Simulation summary

Compound  Space group  System  Method  Remark  Result  experiment
CMoNbRu (11$\bar{2}$0)  P$\bar{6}$m2, #187  6.0 Å thick film  HSE06 hybrid DFT  -  DOS within ~0.2 eV of E$_F$ 0.453 states/eV per atom  -
Cs$_2$F$_6$NaV  R$\bar{3}$m, #166  neutral cesium vacancy (Vac$_{Cs}$) (site 1 of 2), supercell size: 40 atoms  DFT (PBEsol)  -  mean radial shift ⟨Δr⟩ of the defect's first neighbours (negative if inward) 0.037 Å; maximum host-atom displacement 0.295 Å  -
I$_6$Li$_2$Te  -  substitutional antimony impurity at the tellurium site (Sb$_{Te}$) in a sheet, 1 of 7 replaced  PBEsol+D3  -  EA 5.99 eV  -
GeTi (001)  Cmcm, #63  9.2 Å thick film  GAM  -  calculated band-gap energy 0.00 eV  -
AuCu$_5$Pt$_6$  Immm, #71  -  MACE-MPA-0 (machine-learned potential)  -  lowest optical-branch frequency at the BZ center (negative for an imaginary mode) 56.05 cm⁻¹  -
CdHgS2  P3m1  Cl substituting for S (next to 4 Cd), 1 in 16  r2SCAN meta-GGA  -  calculated largest gap near E$_F$ 0.356 eV; calculated energy gap between occupied and unoccupied states 0.000 eV  -
MgLa2Ni4Ge3  P-4m2  neutral Ge vacancy (4-fold site), 30-atom cell  BEEF-vdW  -  DOS within ~0.4 eV of E$_F$ 0.770 states/eV per atom  -
CaF$_6$InV  P312, #149  neutral fluorine vacancy (Vac$_{F}$), supercell size: 27 atoms  HSE06 hybrid DFT  -  calculated energy gap between occupied and unoccupied states 0.525 eV; net μ$_{spin}$ per cell 7 Bohr magnetons; largest atomic spin magnetic moment 2.176 Bohr magnetons  -
HNa$_2$PZn (100)  P2$_1$/m, #11  6.0 Å thick film  HSE06 hybrid DFT  -  calculated band-gap energy 1.44 eV  -
Ni$_7$Pt$_5$  C2/m, #12  -  SevenNet-0 (machine-learned potential)  -  lowest optical-branch frequency at the BZ center (negative for an imaginary mode) 58.24 cm⁻¹  -
Cu$_2$La$_2$O$_5$  Pbam, #55  substitutional cobalt impurity at the copper site (Co$_{Cu}$), 1 of 8 replaced  r2SCAN+rVV10  -  DOS within ~0.4 eV of E$_F$ 0.074 states/eV per atom; spin polarization near E$_F$ -5.92 %; net μ$_{spin}$ per cell 2 Bohr magnetons; largest atomic spin magnetic moment 2.263 Bohr magnetons  -
CoInNiSb  Pmma, #51  -  r2SCAN meta-GGA  -  DOS within ~0.4 eV of E$_F$ 0.548 states/eV per atom; spin polarization near E$_F$ -18.46 %; Hill shear modulus 50.42 GPa; Young's modulus E in the Hill approximation 131.8 GPa; largest atomic spin magnetic moment 1.312 Bohr magnetons; Poisson's ratio (Voigt–Reuss–Hill average) 0.307  -
Br$_4$Cl$_2$Cs$_2$LaNa  I4/mmm, #139  -  DFT (PBEsol)  doubtful: the cell and its end members may not have kept one structure  alloy formation enthalpy from the I4/mmm parent compounds Cs$_2$NaLaCl$_6$ and Cs$_2$NaLaBr$_6$ 0.722 meV per atom  -
Ga$_4$O$_8$Si (110)  C2/m, #12  8.5 Å thick film  HSE06 hybrid DFT  -  EA 4.52 eV  -
Cu$_9$Ga$_2$Zn  P4/mmm, #123  neutral copper-on-gallium antisite (Cu$_{Ga}$), supercell size: 48 atoms  r2SCAN meta-GGA  -  DOS within ~0.4 eV of E$_F$ 0.283 states/eV per atom  -
NbVMoSi  Ama2  -  rev-vdW-DF2  doubtful: it includes the strain energy of another functional's geometry  alloy formation enthalpy from the P42/mmc parent compounds V$_2$MoSi and Nb$_2$MoSi 10.37 meV per atom  -
SrAs$_3$ (strontium triarsenide)  C2/m, #12  -  r2SCAN meta-GGA  -  mass density 5.082 g/cc; avg. NN distance r$_{NN}$ 2.621 Å; lattice parameter a 9.660 Å; b lattice parameter 7.721 Å; unit cell dimension c 5.937 Å; angle between the a and c axes of the conventional cell 112.8 degrees  a = 9.61 Å (quoted crystal data, on the paper's own axes)
Ga$_2$SbY  P4/mmm, #123  substitutional aluminum impurity at the antimony site (Al$_{Sb}$), 1 of 8 replaced  HSE06 hybrid DFT  -  ΔE$_{sub}$ 0.23 eV  -
Fe$_3$Ni$_2$Pt$_4$  C2/m, #12  -  r2SCAN meta-GGA  -  V/N 13.4 A^3/atom  -
Al$_4$CoNi$_2$  R$\bar{3}$m, #166  substitutional iron impurity at the nickel site (Fe$_{Ni}$), 1 of 8 replaced  r2SCAN meta-GGA  -  DOS within ~0.4 eV of E$_F$ 0.355 states/eV per atom  -
Hg$_2$ORb$_4$ (110)  C2/m, #12  8.2 Å thick film  HSE06 hybrid DFT  -  calculated band-gap energy 0.00 eV  -
MgO$_3$V  Cmcm, #63  -  AK13  -  calculated energy gap between occupied and unoccupied states 1.890 eV  -
AsCa$_2$Cs$_2$P  P4mm, #99  substitutional silver impurity at the calcium site (Ag$_{Ca}$), 1 of 8 replaced  r2SCAN meta-GGA  -  lattice parameter a 5.071 Å; unit cell dimension c 8.196 Å; ⟨d$_{NN}$⟩ (dopant site, 4-fold coordination) 2.848 Å; volumetric strain based on volume per atom -2.402 %  -
Pt$_4$S$_2$Se$_5$Te  P3m1, #156  -  rVV10  -  DOS within ~0.4 eV of E$_F$ 0.311 states/eV per atom  -
Sc2NiAl  -  (110) film, about 9 Å thick, with Mg for the outermost Al  HSE06 hybrid DFT  -  calculated band-gap energy 0.00 eV  -
Al$_4$Co$_2$TaTi  P4mm, #99  -  DFT-LDA  -  ΔH$_f$ -0.37 eV/atom  -
Co$_2$RuSc$_3$Sn$_3$  P$\bar{6}$2m, #189  substitutional indium impurity at the tin site (In$_{Sn}$), 1 of 9 replaced  r2SCAN meta-GGA  -  ΔE$_{sub}$ 0.41 eV  -
CrMo$_8$ (110)  I4/mmm, #139  13.1 Å thick film  r2SCAN meta-GGA  -  DOS within ~0.2 eV of E$_F$ 0.706 states/eV per atom  -
Rb2KAg3C6  C2/m  -  r2SCAN meta-GGA  -  m$_e$* 0.64 mₑ  -
BaGePd$_2$  P6$_3$/mmc, #194  neutral palladium vacancy (V$_{Pd}$), 32 atoms per supercell, pure elements as reference  mBEEF  doubtful: it includes the strain energy of another functional's geometry  formation energy 1.05 eV  -
Ca3Ir2Si4  C2/m  neutral Ir-on-Si antisite (next to 3 Ir), 27-atom cell  DFT (PBEsol)  -  DOS within ~0.4 eV of E$_F$ 0.473 states/eV per atom  -
Mn$_2$O$_8$WZr (010)  Cmmm, #65  10.5 Å thick film  GAM  not the ground state  magnetic moment 0.67 μB per atom  -